First-principles data

AcNiGe2 in Cmcm was studied in DFT-r2SCAN, where its average volume per atom equals 20.7 Å^3/atom.
Within PET-MAD corrected by r²SCAN, by classical dynamics, NaH in P63/mmc (element: H, temperature: 600, vacancies: 2) is found to have a base-10 logarithm of the hydrogen tracer diffusivity D* (or its upper bound) at 600 K and 2% vacancies on the H sublattice, by MD using a DFT-corrected machine-learning potential of -6.88 cm²/s, a log H-ion conductivity (or upper bound) at 600 K with 2% H vacancies of -1.77 log₁₀ of S/cm and a H diffusion activation energy Ea (2% of H sites vacant, MD with a DFT-corrected MLIP) of 0.49 eV.
Within DFT-r2SCAN, LuAlB2O6 in C2/c is found to have a ΔEf of -3.12 eV atom⁻¹.
A hydrogen interstitial (H_{i}) in NaInS2 in R-3m was studied in the study of a defect (r²SCAN, against HSE06's band edges), where its formation energy of the defect with the Fermi level at mid-gap, under growth conditions that favour it equals 1.26 eV.
IrBO3 in R-3c (start: r²SCAN) was studied in GW (G0W0 from r²SCAN), where its calculated Eg equals 3.48 eV.
Within DFT-PBE, type-B CoSi2 on silicon doped at 2.5 × 10²⁰ cm⁻³ with boron occupying 1/3 of the sites in plane 2 is found to have a separation work of 2.65 J/m^2.
Within HSE06, with the vacuum from r²SCAN+rVV10, the BiBr2Cl (001) surface in C2/m is found to have an ionisation energy calculated with HSE06 of 7.69 eV and an EA (HSE06, most stable surface) of 4.11 eV.
Experiment gives Co2FeSi (Fm-3m) an ordered moment of 2.6 μB (L2_1 full Heusler, for Fe, 300 K, XMCD at L2) and a saturation magnetisation of 1.508 T (L21). Within DFT-r2SCAN, Heusler Co2FeSi is found to have a max. atomic moment of 3.10 Bohr magnetons, a magnetization of 1.59 T and an absolute value of the spin polarization at EF of 70 %.
As measured, MoB (Cmcm) has a density of 8.4 g/cm³ (β). orthorhombic MoB was studied in DFT-r2SCAN, where its ρ_calc equals 8.61 g cm⁻³, its energy relative to competing phases equals 12 meV atom⁻¹, its cohesive energy equals 6.42 eV atom⁻¹ and its total DOS at the Fermi energy equals 0.43 per eV per atom.
Within r²SCAN+U, a neutral missing oxygen atom (v_{O}) in o-LiMnO2 (oxygen-rich environment) is found to have an E_form of 4.10 eV.
Within DFT-r2SCAN, LaInF6 in P21/m is found to have a total magnetic moment per atom of 0.00 μB/atom.
HfN on 2.6 nm HfO2 and 0.5 nm SiO2, oxygen plane with 2 C and 1 N, contact plane with 3 Ga, second plane with 3 C and 1 vacant was studied in our DFT code (PBE), where its threshold gate voltage equals 0.0999 V, its log10(JG) equals -5.37 A/cm², its Φm,eff equals 4.31 eV and its separation work equals 5.92 J/m^2.
Nd2NiGe3 in Imm2 was studied in DFT-r2SCAN, where its ρ_calc equals 7.38 g cm⁻³, its energy relative to competing phases equals 34 meV atom⁻¹ and its total DOS at the Fermi energy equals 0.40 per eV per atom.
Within DFT-r2SCAN, the (211) surface of NiGaSi in F-43m (no spin) is found to have a surface energy of 1.69 J/m^2.
Within DFT-r2SCAN, Li2PdH in P3m1 is found to have an average volume per atom of 11.6 Å^3/atom.
the LiCuSb (111) surface in F-43m was studied in DFT-r2SCAN, where its surface energy equals 0.76 J/m^2.
Within DFT-r2SCAN, In6TeO12 in R-3 is found to have a total magnetic moment per atom of 0.00 μB/atom.
Within DFT-r2SCAN, Si: silicon with 1 In and 2 Si added, in charge state +2, structure dcfeae is found to have a net change in energy since the start of -0.27 eV.
RbYNi4As4 in P4/nmm was studied in DFT-r2SCAN, where its ΔEf equals -0.62 eV atom⁻¹.
SrGa2S4 in Cccm was studied in DFT-r2SCAN, where its average volume per atom equals 23.9 Å^3/atom.
Within VASP (PBEsol), carbon-doped BP with a dopant concentration of 10^17.11 cm⁻³, annealed at 700 °C after growth at 1100 °C, an anion share of 0 and a hydrogen pressure of 10^−1 bar is found to have a log10 of the free hole concentration p in cm⁻³ of 17.06, an acceptor binding energy of 0.0616 eV, a log10(compensating charge concentration [cm^-3]) of 14.92 and a dopant chemical potential relative to saturation of -0.279 eV.
When BaSi (Cmcm) is measured, the formation enthalpy is -100 kJ/mol (give or take 0.03, by Knudsen effusion). Within DFT-r2SCAN, BaSi in Pnma is found to have a ΔEf of -0.52 eV atom⁻¹.
AlVO4 in Cmcm was studied in r²SCAN+rVV10, where its self-trapping energy for holes equals 0.11 eV and its hole polaron level depth (ε_pol − E_VBM) equals 0.59 eV.
Within r²SCAN+rVV10, BaBi3 in Pm-3m is found to have a ΔEf of -0.56 eV atom⁻¹.